Calculated properties

Crystal & Space group & Method & Volume per atom [A^3/atom] & expt. \\
\hline
CdMnO2 & R-3m & r2SCAN+U & 12.0 & - \\
BaAl$_{2}$Se$_{2}$S$_{2}$ & Fddd & HSE06 & 27.6 & - \\
MgCoCr$_{4}$O$_{8}$ & F$\bar{4}$3m & r2SCAN+U & 10.4 & - \\
AgAuF$_{4}$ & I4/mcm & vdW-DF3-opt2 & 14.8 & volume 15.12 Å³/atom (diffraction) \\